Computed values

In the lab, Mg4Ta2O9 (P-3c1) shows a volume of 10.82 Å³/atom (diffraction).
Task: estimate the SevenNet-l3i5 (machine-learned potential) result for Mg4Ta2O9 (space group #143).
Answer: volume 11.4 Å³ per atom

Measurements on MnSO4 (Cmcm) find an ordered moment of 4.8 μB (for Mn, at 4.2 K, by neutron diffraction, on a polycrystal).
Q: What does LDA+U give for MnSO4 (space group #63) (+4.5% shear strain between [010] and [100])?
A: The largest spin moment on one atom is 4.645 μB.

Task: estimate the HSE result for Ga5Al2Sb7 (space group #119) (+1.2% uniaxial strain along [001]).
Answer: mean transverse strain -0.361 %

Q: What does LDA give for TiPt8 (space group #139)?
A: The density of states within about 0.2 eV of the Fermi level is 0.938 states/eV per atom.

Q: What does rev-vdW-DF2 give for Ag2SnCl6 (space group #148) (-1% biaxial strain in the (0001) plane)?
A: The volume is 23.9 Å³ per atom.

When unstrained CsPbBr3 (orthorhombic, Pnma) is measured, the density is 4.87 g/cm³ (300 K).
Task: estimate the HSE result for CsPbBr3 (space group #127) (+1.2% biaxial strain in the (001) plane).
Answer: lattice constant a 8.371 Å, lattice constant c 5.998 Å, density 4.581 g/cm³, mean distance to the nearest neighbour 3.169 Å, shortest distance from Br to its first shell of neighbours 2.999 Å and longest distance from Br to its first shell of neighbours 3.029 Å

Q: What does r²SCAN give for CoCu4Al7 (space group #35)?
A: The density of states within about 0.4 eV of the Fermi level is 0.370 states/eV per atom.

In the lab, NiTiO3 (ilmenite, R-3) at ambient pressure shows an ordered moment of 2.25 μB (for Ni).
Q: What does rSCAN give for ilmenite NiTiO3 (at 12 GPa)?
A: The largest spin moment on one atom is 1.589 μB.

Q: What does HSE06+D3 give for AuS2Cl (space group #20) (-0.5% uniaxial strain along [100])?
A: The longest distance from Au to its first shell of neighbours is 2.462 Å and the mean transverse strain is 0.183 %.

Q: What does HSE give for ordered In0.5Al0.5P0.25Sb0.75 (space group #99)?
A: The density of states within about 0.2 eV of the Fermi level is 0.350 states/eV per atom.

Q: What does GGA-PBEsol give for Mg2CdHgTe4 (space group I-4) (-3% biaxial strain in the (001) plane)?
A: The hole mass (harmonic mean over directions) is 0.241 m_e, the energy relative to the unstrained cell is 7.454 meV/atom and the mean in-plane stress, positive in tension is -1.184 GPa.

Task: estimate the SevenNet-0 (machine-learned potential) result for SrPbGe2O6 (space group #225) (-1.5% uniaxial strain along [111]).
Answer: energy relative to the unstrained cell 2.407 meV/atom and uniaxial stress, positive in tension -4.433 GPa

Task: estimate the GGA-PBEsol result for In3S4 (space group #65) (-3% uniaxial strain along [010]).
Answer: density of states within about 0.2 eV of the Fermi level 0.137 states/eV per atom and uniaxial stress, positive in tension -3.732 GPa

Q: What does LDA give for Fe3Cu2Co2 (space group #12) (on the lattice of Ru3Cu2Co2)?
A: The magnetic moment is 1.56 μB per atom.

Q: What does rev-vdW-DF2 give for ordered Zr0.75Ti0.25S2 (space group #166) (at 1 GPa) (remark: doubtful: the gap is so narrow that the bands may be inverted)?
A: The hole mass (harmonic mean over directions) is 0.646 m_e.

Q: What does MACE-MPA-0 (machine-learned potential) give for In6GaBi (space group #123) (remark: without LO-TO splitting)?
A: The highest zone-center phonon is 104 cm⁻¹.

Q: What does OFR2 give for MnNi6Zn (space group P-6m2)?
A: The density of states within about 0.2 eV of the Fermi level is 0.846 states/eV per atom, the spin polarisation near the Fermi level is -44.42 % and the largest spin moment on one atom is 3.379 μB.

Q: What does GGA-PBEsol give for cubic K2SnCl6 (space group #225)?
A: The calculated band gap is 2.34 eV.

Task: estimate the GGA-PBEsol result for Mn5Ge3 (space group #140) (remark: doubtful: the reference from which the result counts may be unsound).
Answer: formation energy -0.09 eV per atom

Task: estimate the PET-OMat-S (machine-learned potential) result for PtCo5Al6 (space group #65) (at 8 GPa).
Answer: volume 11.7 Å³ per atom

Q: What does r²SCAN give for Ca3Li4In2 (space group #12)?
A: The density is 2.835 g/cm³, the mean distance to the nearest neighbour is 2.783 Å, the lattice constant a is 9.493 Å, the lattice constant b is 5.118 Å, the lattice constant c is 10.15 Å and the β of the conventional cell is 116.3 °.

Q: What does r²SCAN give for La4N2O3 (space group #12) (+2.4% biaxial strain in the (001) plane)?
A: The volume is 19.8 Å³ per atom.

Task: estimate the r2SCAN+rVV10 result for SrAlB2O6 (space group R-3) (at 2 GPa).
Answer: density of states within about 0.2 eV of the Fermi level 0.769 states/eV per atom

Q: What does rev-vdW-DF2 give for Al2Bi2Se5 (space group #164) (on the lattice of In2Bi2Se5)?
A: The calculated band gap is 0.00 eV.